compound	space group	experiment	method	result
O6 P2 V1	C2/c	-	r2SCAN+U	maximum local magnetic moment 2.25 μB; saturation magnetization 0.00 T; energy change from FM to the most stable non-FM ordering -28 meV per magnetic atom
Cu2 Mn4 Te8 W1	P-42m	-	r2SCAN+rVV10	maximum local magnetic moment 4.10 μB; saturation magnetization 0.00 T; energy change from FM to the most stable non-FM ordering -437 meV per magnetic atom
C1 Co1 F1 O3	C2/c	-	r2SCAN+U+rVV10	maximum local magnetic moment 3.00 μB; saturation magnetization 0.00 T; energy change from FM to the most stable non-FM ordering -80 meV per magnetic atom
Nb4MnC4	I4/m	-	DFT-r2SCAN	maximum local magnetic moment 3.09 μB; saturation magnetization 0.00 T; modulus of the electron spin polarization P(EF) 0.00 %; energy change from FM to the most stable non-FM ordering -30 meV per magnetic atom
O4 Ru3	P2/m	-	DFT-r2SCAN	maximum local magnetic moment 0.76 μB; saturation magnetization 0.01 T; modulus of the electron spin polarization P(EF) 8 %
CrTa3N6	Ia-3	-	DFT-r2SCAN	maximum local magnetic moment 2.46 μB; saturation magnetization 0.00 T; energy change from FM to the most stable non-FM ordering -3.2 meV per magnetic atom
Fe1 K1 O2	Fdd2	Fe1 K1 O2 (Pbca): ordered moment 3.91 μB (for Fe)	DFT-r2SCAN	maximum local magnetic moment 3.58 μB; saturation magnetization 0.00 T; energy change from FM to the most stable non-FM ordering -253 meV per magnetic atom
Fe21 Ga7 O40	P-1	-	r2SCAN+U	maximum local magnetic moment 3.98 μB; saturation magnetization 0.64 T; energy change from FM to the most stable non-FM ordering -146 meV per magnetic atom